Crystal & Symmetry & System & Method & Remark & Result & expt. \\
\hline
AlGaBAs3 & #186 & - & LDA & doubtful: it includes the strain energy of another functional's geometry & formation energy from the elements 0.16 eV per atom & - \\
cubic strontium titanium trioxide & #221 & - & GW (G0W0 from LDA) & - & calculated Eg (direct) 3.769 eV & smallest direct gap 3.75 eV (cubic perovskite) \\
Al2NP & #160 & - & PBE & - & formation energy from the elements -0.67 eV per atom & - \\
Ge7C & Pmn21 & - & LDA & - & lowest Γ-point phonon frequency excluding acoustic modes (imaginary reported as negative) 47.08 cm-1 & - \\
TaGe & F-43m & - & PBEsol & - & volume per atom 24.2 Å3/atom & - \\
Sc2Pd2Pb & P4/mbm & - & PBEsol & - & lowest Γ-point phonon frequency excluding acoustic modes (imaginary reported as negative) 41.97 cm-1 & - \\
Sn3TiS6Se2 & #8 & biaxial ε∥ = +1.2%, (001) plane & PBEsol & - & strain energy per atom 1.541 meV per atom; ⟨σ∥⟩ (tension positive) 0.955 GPa & - \\
InSc2N3 & #12 & under biaxial strain of -2.4% in the (001) plane, other dimensions fixed & LDA & - & electron band mass 0.38 mₑ & - \\
PtBaP & #198 & ε_[111] = -1.5%, uniaxial & PBEsol & - & lattice parameter along the a axis 6.512 Å; density ρ 8.743 g/cm^3; mean distance to the closest neighbouring atom 2.606 Å; shortest P nearest-neighbour distance 2.343 Å; maximum distance from P to its first-shell neighbors 2.354 Å; average lateral strain 0.469 % & unstrained PtBaP (SrSi2-type derivative, P213): a = 6.533 Å \\
W2MoTe2SSe3 & - & sheet & SCAN & doubtful & VBM depth below vacuum 5.11 eV & - \\
wurtzite mercury(II) telluride & - & - & PBEsol & doubtful & volume per atom 34.6 Å3/atom & HgTe (F-43m): volume 33.85 Å³/atom (diffraction) \\
GeSb2Se4 & - & sheet & HSE06 & - & calculated Eg (direct) 0.599 eV & - \\